Simulation summary

Within HSE06+D3, CF4 (space group #15) is found to have a cell volume per atom of 13 Å³/atom. Measurements on CF4 (C2/c) find a volume of 13.32 Å³/atom (diffraction).
the Ta-V-W compound Ta2VW3 (space group #123) was studied in PBEsol, where its cell volume per atom equals 16 Å³/atom.